r2SCAN gives Ge1 Os1 Ti1(110) surface (No. 46) a surface energy per unit area of 2.05 J/m2. Measurements on Y2Cl3 (C2/m) find an optical gap of 1.14 eV (at room temperature, from optical reflectance, on a pressed powder). HSE06 predicts that diyttrium trichloride (No. 12) has a calculated band gap of 1.22 eV.